First-principles data

With HSE06 hybrid DFT, we obtain for AlLa₂Ge (space group Amm2, no. 38) a theoretical band gap of 0.00 eV.

Calculations on Mg₄SeTe₃ (space group R3m, no. 160) (ε_biax = -0.8% in the (0001) plane) with GGA-PBEsol yield an E_strain of 0.823 meV per atom and a mean biaxial stress (tension positive) of -0.527 GPa.

Calculations on B₄N₃P (space group Pm, no. 6) with PET-MAD-S 1.6+D3(BJ) (machine-learned potential) yield a θ_D^el of 1459 K.

Calculations on ThLiNSe (space group R3̄m, no. 166) with MACE-MPA-0+D3(BJ) (machine-learned potential) yield a G_VRH of 46.65 GPa, a VRH-averaged elastic modulus E of 119.5 GPa, a C11 of 157.5 GPa, a C12 of 68.09 GPa, a C13 of 53.62 GPa and a C33 of 152.0 GPa.

With mBJ, we obtain for defect chalcopyrite manganese gallium selenide (ε_biax = -3.6% in the (001) plane) a theoretical band gap of 1.81 eV. In the lab, unstrained MnGa2Se4 (I-4) shows a band gap of 2.5 eV (single crystal, 298 K, optical absorption edge).

With GGA-PBEsol, we obtain for ZrHf₅O₆ (space group P6̄, no. 174) an average DOS within approximately ±0.4 eV of the Fermi level of 0.064 states/eV per atom, a G_VRH of 133.5 GPa, a VRH-averaged elastic modulus E of 334.1 GPa, a highest Γ-point phonon frequency of the simulation cell of 550.2 cm-1, a ZrO–HfO mixing energy (P6̄2m endmembers as reference) of -3.598 meV per atom and a Poisson's ratio from the Hill-averaged bulk and shear moduli of 0.251.

With GGA-PBEsol, we obtain for AuBa (space group P6₃/mmc, no. 194) (remark: without LO-TO splitting) a top zone-centre optical mode of 144 cm-1.

With PET-MAD-S 1.6 (machine-learned potential), we obtain for TiHf₃C₄ (space group P4/mmm, no. 123) (remark: without LO-TO splitting) a top zone-centre optical mode of 693 cm-1.

With HSE06 hybrid DFT, we obtain for TiAg2Al3 (space group Pm) an average volume per atom of 16.4 A^3/atom.

With GGA-PBEsol, we obtain for Ba₄SbI₄Cl (space group Immm, no. 71) (remark: doubtful: differences from other cells or methods may come from unequal k-meshes, smearings or other settings) a mean electronic dielectric constant ε_∞ of 4.864.

With PET-MAD-S 1.6 (machine-learned potential), we obtain for Sc₂O₂Se (space group P3̄m1, no. 164) a C44 of 85.70 GPa, a Poisson's ratio from the Hill-averaged bulk and shear moduli of 0.270, a longitudinal wave speed c_L in a polycrystal of 6.988 km s⁻¹, a polycrystalline transverse sound velocity of 3.925 km s⁻¹ and a θ_D^el of 535.3 K.

With GGA-PBEsol, we obtain for Zn₃Sr₂ (space group P3̄m1, no. 164) an average volume per atom of 28.7 A^3/atom.

With PET-MAD-S 1.6 (machine-learned potential), we obtain for Be2Hg2STe3 (space group Pmm2) a lowest ω_opt(Γ) (< 0 if imaginary) of 14.57 cm-1.

With DFT-LDA, we obtain for MgCu (space group Cmcm) (on the lattice of MgZn) an average DOS within approximately ±0.2 eV of the Fermi level of 0.349 states/eV per atom and an average band velocity magnitude at E_F of 9.378 10⁵ m/s.

With r2SCAN meta-GGA, we obtain for RuNiSrSiGe (space group C222₁, no. 20) a theoretical band gap of 0.00 eV.

With PBEsol+DMFT, we obtain for TiIrPtAu (space group Pmmm) a largest persistent d-electron local moment in the paramagnet of 0.122 μB, an instantaneous d-shell moment (maximum over sites) of 1.564 μB and a quasiparticle mass enhancement 1/Z of 1.103.

With GGA-PBEsol, we obtain for C₄Ge₃Si₃ (space group Imm2, no. 44) an average volume per atom of 13.6 A^3/atom.

Calculations on NaKSbH (space group P3m1, no. 156) with HISS (remark: without LO-TO splitting) yield a top zone-centre optical mode of 1767 cm-1.

With r²SCAN+SOC, we obtain for Al₅P₃BiSb (space group R3m, no. 160) an average volume per atom of 24.2 A^3/atom.

Calculations on Zn5STe4 (space group R3m) with HSE06 hybrid DFT yield an electron band mass of 0.18 m₀.

Calculations on In₄P₃As (space group P3m1, no. 156) with GGA-PBEsol yield a G_VRH of 30.19 GPa, a VRH-averaged elastic modulus E of 78.22 GPa, a C11 of 107.5 GPa, a C12 of 46.81 GPa and a C13 of 35.09 GPa.

With PBEsol+D3, we obtain for GaAlSTe2 (space group Cc) a formation enthalpy of -0.51 eV/atom.

With GGA-PBEsol, we obtain for BaSrSi (space group P4₂/mmc, no. 131) a lowest ω_opt(Γ) (< 0 if imaginary) of 35.08 cm-1.

Calculations on MgGeAsP (space group I212121) with r²SCAN+D3(BJ) yield a static relative permittivity of 11.2.